Task: estimate the AM05 result for InGa4As5 (space group Imm2) (+2% biaxial strain in the (001) plane, other dimensions held).
Answer: E_strained − E_unstrained 8.134 meV/atom and half-trace of the in-plane stress tensor (compression negative) 2.537 GPa

Q: What does HSE06@PBE give for Mo1 S3 Se1 W1 (space group P3m1) (-2.25% biaxial strain in the (0001) plane, other dimensions held)?
A: The computed E_g is 1.2 eV.

Q: What does DFT (PBE) give for C1 N1 Ti1 W1 (space group R3m) (on the lattice of TiNbCN)?
A: The ⟨d_NN⟩ is 2.155 Å and the ⟨d_NN⟩ (W site, 6-fold coordination) is 2.194 Å.

Q: What does DFT (PBEsol) give for Cd1 F4 Zn1 (space group Cmmm)?
A: The Debye temperature derived from elastic moduli is 319.0 K.

Q: What does PET-OMAD-S (machine-learned potential) give for C1 N2 Ta1 W2 (space group P-6m2)?
A: The compression modulus is 360 GPa.

Q: What does MACE-MPA-0 (machine-learned potential) give for KNaGa2Te4 (space group I422) (+2% uniaxial strain along [110])?
A: The volume is 32 Å³/atom.

Task: estimate the MACE-MPA-0 (machine-learned potential) result for Cd1 Cu2 O4 Sn1 (space group P-3m1) (+1.2% shear strain between [1-100] and [11-20]).
Answer: E_strained − E_unstrained 0.241 meV/atom and shearing stress (τ) 0.428 GPa

Task: estimate the rev-vdW-DF2 result for Se6 Sn2 V1 (space group P-3m1).
Answer: net magnetic moment μ 0.1 μB/atom

Task: estimate the PET-OMAD-S (machine-learned potential) result for In4Ga2P5As (space group Pm) (-2% biaxial strain in the (100) plane).
Answer: E_strained − E_unstrained 5.647 meV/atom and half-trace of the in-plane stress tensor (compression negative) -1.911 GPa

Task: estimate the DFT (PBE) result for Hf1 O2 (space group P42/nmc) (-3% biaxial strain in the (110) plane, other dimensions held).
Answer: static k value 39
In the lab, unstrained Hf1 O2 (phase not stated) shows a static permittivity of 24.

Q: What does LDA (VWN) give for MgCdO2 (space group P4/mmm)?
A: The computed minimum direct band gap is 2.092 eV.

Q: What does DFT-LDA give for Cd3 S5 Se1 Zn3 (space group Cm)?
A: The orientationally averaged effective hole mass (harmonic average) is 0.298 m₀.

Task: estimate the rev-vdW-DF2 result for Ge3 S4 Sn1 (space group Pm).
Answer: orientationally averaged effective hole mass (harmonic average) 0.447 m₀

Q: What does DFT (PBE) give for Co3 Cu2 (space group C2/m) (+1.6% biaxial strain in the (100) plane, other dimensions held)?
A: The density of electronic states g(E) within roughly 0.2 eV on either side of the Fermi level is 1.008 states/eV per atom, the spin polarisation near the Fermi level is -68.71 % and the maximum site-projected spin moment is 1.640 μB.

Task: estimate the r2SCAN meta-GGA result for Hf1 O6 Pb2 Ti1 (space group Pmm2) (remark: doubtful: it includes the strain energy of another functional's geometry).
Answer: formation energy per atom -2.7 eV/atom

Q: What does HSE06@PBE give for SnCN2H5Br3 (space group Amm2)?
A: The computed minimum direct band gap is 1.375 eV.

Q: What does DFT (PBEsol) give for Sc2InAl3Cd3O12 (space group Cm) (on the lattice of Sc2InAl3Mg3O12) (remark: doubtful)?
A: The orientationally averaged effective hole mass (harmonic average) is 2.695 m₀.

Q: What does DFT (PBEsol) give for a sheet of Bi5SbTe9 (+0.5% biaxial strain in its plane)?
A: The E_vac − E_CBM is 4.5 eV.

Q: What does DFT (PBE) give for C6 Si5 Sn1 (space group Cm)?
A: The formation energy per atom is 0.0 eV/atom.

Task: estimate the r²SCAN+rVV10 result for Se2 V1 (space group P-3m1) (remark: not the ground state; doubtful).
Answer: volume 21 Å³/atom

Task: estimate the HSE06 hybrid DFT result for Mg3 S2 Se1 (space group P3m1).
Answer: computed E_g 3.6 eV

Q: What does DFT (PBE) give for Se (space group C2/m) (at 1.5 GPa)?
A: The volume is 22 Å³/atom.
As measured, Se (P21/c) at ambient pressure has a volume of 28.47 Å³/atom (173 K, diffraction).

Task: estimate the PBE+D3(BJ) result for Mo3 S8 W1 (space group Imm2).
Answer: maximum first-shell bond length around molybdenum 2.407 Å

Task: estimate the MACE-MPA-0 (machine-learned potential) result for Sn5Si3 (space group P3m1) (+0.75% biaxial strain in the (0001) plane).
Answer: E_strained − E_unstrained 0.889 meV/atom and half-trace of the in-plane stress tensor (compression negative) 0.644 GPa